Simulation summary

| Formula | Symmetry | System | Theory | Remark | Result | experiment |
|---|---|---|---|---|---|---|
| K3Na2AgTe3 | Amm2 | - | DFT (r2SCAN) | - | average distance between Ag and its 12 nearest neighbours 3.507 Å | - |
| cubic Li3Ga | Fm-3m, no. 225 | (110) in-plane biaxial strain of -1.2% | HSEsol | - | calculated VBM–CBM gap 0.00 eV | - |
| cubic TiAg3Te4 | P-43m, no. 215 | - | mBEEF | - | mean density of states in a window of roughly ±0.2 eV centred on E_F 0.834 states/eV per atom | - |
| BaRaTe6 | P-4 | - | DFT-PBEsol | - | bulk modulus B 33 GPa | - |
| AgNi2AlO4 | I-42m | -1.2% biaxial strain in the (110) plane | SevenNet-l3i5 (machine-learned potential) | - | E(ε) − E(0) 1.014 meV/atom; average in-plane stress (σ_xx + σ_yy)/2 (tensile > 0) -1.045 GPa | - |
| tetragonal Y2SiMoO8 | I-4, no. 82 | - | r2SCAN+D3(BJ)-ATM | - | total (electronic + ionic) dielectric constant 15.5 | - |
| Cd4Se2STe | Pm | - | revTPSS | - | E_f -0.49 eV atom⁻¹ | - |
| trigonal Si5C | P3m1, no. 156 | - | optPBE-vdW | - | mean density of states in a window of roughly ±0.2 eV centred on E_F 0.060 states/eV per atom | - |
| hexagonal diplatinum silicide | P-62m, no. 189 | - | DFT-PBEsol | - | atomic volume 14.4 A^3/atom | Pt2Si (I4/mmm): volume = 15.49 Å³/atom (diffraction) |
| rhombohedral Mg3ZrRh4 | R-3m, no. 166 | - | DFT-PBEsol | - | mean density of states in a window of roughly ±0.2 eV centred on E_F 0.416 states/eV per atom; shear modulus (VRH average) 65.82 GPa; aggregate Young's modulus Y (VRH) 171.2 GPa; elastic stiffness coefficient c11 235.3 GPa; elastic stiffness coefficient c12 104.1 GPa; elastic stiffness coefficient c13 89.39 GPa | - |
| V2Se5 | P21/m | - | vdW-DF-cx | - | mean density of states in a window of roughly ±0.4 eV centred on E_F 0.496 states/eV per atom; spin polarization near the Fermi level 50.65 %; maximum local spin moment 1.213 μ_B | - |
| Cs4H4SeS3 | Cm | - | DFT (r2SCAN) | - | theoretical density 3.077 g/cm^3; average nearest-neighbour interatomic distance 2.003 Å; unit-cell edge length a 9.796 Å; b lattice parameter 10.93 Å; length of lattice vector c 7.903 Å; lattice angle β of the conventional cell 115.0 degrees | - |
| rhombohedral Sb4Al3PAs6 | R3m, no. 160 | - | DFT-PBEsol | doubtful: it relaxed to a cell whose proportions differ from the given one's by over 8% | atomic volume 27.8 A^3/atom | - |
| tetragonal Ca2AgAu4Sb3 | P-4m2, no. 115 | - | DFT (r2SCAN) | - | theoretical density 9.369 g/cm^3; average nearest-neighbour interatomic distance 2.836 Å; unit-cell edge length a 4.476 Å; length of lattice vector c 11.87 Å; average distance from the Ca site to its 16 nearest neighbors 3.571 Å | - |
| Na2InAlSe3S | P1 | - | hybrid DFT (HSE06) | - | calculated VBM–CBM gap 3.12 eV | - |
| rhombohedral Cd5SSe3Te | R3m, no. 160 | external pressure of 8 GPa | hybrid DFT (HSE06) | - | calculated E_g^dir 1.015 eV | - |
| orthorhombic MoAu3 | Pmmn, no. 59 | - | PET-OMat-S (machine-learned potential) | - | frequency of the lowest Γ-point optical mode (negative values denote imaginary frequencies) 47.24 cm-1 | - |
| orthorhombic CaPb2F6 | Immm, no. 71 | - | SevenNet-0 (machine-learned potential) | - | frequency of the lowest Γ-point optical mode (negative values denote imaginary frequencies) 54.54 cm-1 | - |
| L21 NbRu2Al | - | under uniaxial strain of +1.5% in the [111] direction | DFT-PBEsol | - | mean density of states in a window of roughly ±0.2 eV centred on E_F 0.078 states/eV per atom; E(ε) − E(0) 2.935 meV/atom; uniaxial stress σ (positive in tension) 4.379 GPa | - |
| Ru2Al3 | I4/mmm | +2% uniaxial strain along [100] | r2SCAN-L | - | atomic volume 13.7 A^3/atom | - |
| rhombohedral SnSi7 | R3m, no. 160 | cell parameters taken from GeSi7 | DFT (r2SCAN) | - | calculated VBM–CBM gap 0.00 eV | - |
| trigonal Hf2Ta3WC6 | P-3m1, no. 164 | - | SevenNet-l3i5 (machine-learned potential) | - | E_f -0.65 eV atom⁻¹ | - |
| BaZn2Si2 | I4/mmm | - | DFT-PBEsol | - | ρ_0λ along c 34.05 10⁻¹⁶ Ω m² | - |
| orthorhombic Nb5Pt3 | Cmmm, no. 65 | - | hybrid DFT (HSE06) | - | atomic volume 16.6 A^3/atom | - |
| TiRhCuGa | F-43m | - | DFT (r2SCAN) | - | atomic volume 13.8 A^3/atom | - |
| rhombohedral InNiF6 | R-3, no. 148 | under uniaxial strain of -1.5% in the [0001] direction | r2SCAN+rVV10 | - | maximum local spin moment 2.248 μ_B | - |
| cubic Ta2MnRu | Fm-3m, no. 225 | - | PET-OMat-S (machine-learned potential) | - | frequency of the lowest Γ-point optical mode (negative values denote imaginary frequencies) 151.5 cm-1 | - |
| rhombohedral CaMgBiI | R-3m, no. 166 | - | DFT (LDA) | doubtful: it includes the strain energy of another functional's geometry | E_f -1.11 eV atom⁻¹ | - |
| monoclinic BeCdSn2SbAs3 | Cm, no. 8 | (001) in-plane biaxial strain of -3.6% | HISS | - | calculated E_g^dir 0.792 eV; E(ε) − E(0) 23.07 meV/atom; average in-plane stress (σ_xx + σ_yy)/2 (tensile > 0) -4.106 GPa | - |
| A15 vanadium-gallium | - | (001) in-plane biaxial strain of -3% | hybrid DFT (HSE06) | - | atomic volume 13.2 A^3/atom | - |
| orthorhombic PtAu2Cu | Cmmm, no. 65 | - | PET-OMat-S (machine-learned potential) | - | frequency of the lowest Γ-point optical mode (negative values denote imaginary frequencies) 44.18 cm-1 | - |
| monoclinic Mg2MoWSe8 | C2, no. 5 | - | rVV10 | doubtful: the cell and its end members may not have kept one structure | ΔH_mix relative to MgWSe4 (C2/c) and MgMoSe4 (C2/c) -0.008 meV/atom | - |